First-principles data

[MS1] TeO2 (space group Ima2), N dopant on an O site (site 2 of 3), 1 in 32: calculated widest gap near the Fermi level = 1.826 eV, calculated gap between filled and empty levels = 0.450 eV [measured: undoped TeO2 (amorphous): optical gap = 3.44 eV]
[r2SCAN] Ca2VO3 (space group Immm), neutral vacant Ca site, 36-atom cell (remark: doubtful): calculated widest gap near the Fermi level = 0.767 eV
[LC-ωPBE] β-InSe (space group P63/mmc), Re dopant on a Se site, 6.25% Re: calculated widest gap near the Fermi level = 4.505 eV, calculated gap between filled and empty levels = 4.505 eV, net spin moment of the cell = 3 μB, largest spin moment on one atom = 2.543 μB [measured: undoped InSe (P63/mmc): band gap = 1.34 eV (single crystal, 17 K, optical absorption edge)]
[r2SCANh] Al2SnO5 (space group Cmcm), Sb substituting for Sn, 1 in 6: calculated widest gap near the Fermi level = 3.192 eV, calculated gap between filled and empty levels = 0.891 eV, net spin moment of the cell = 1 μB, largest spin moment on one atom = 0.187 μB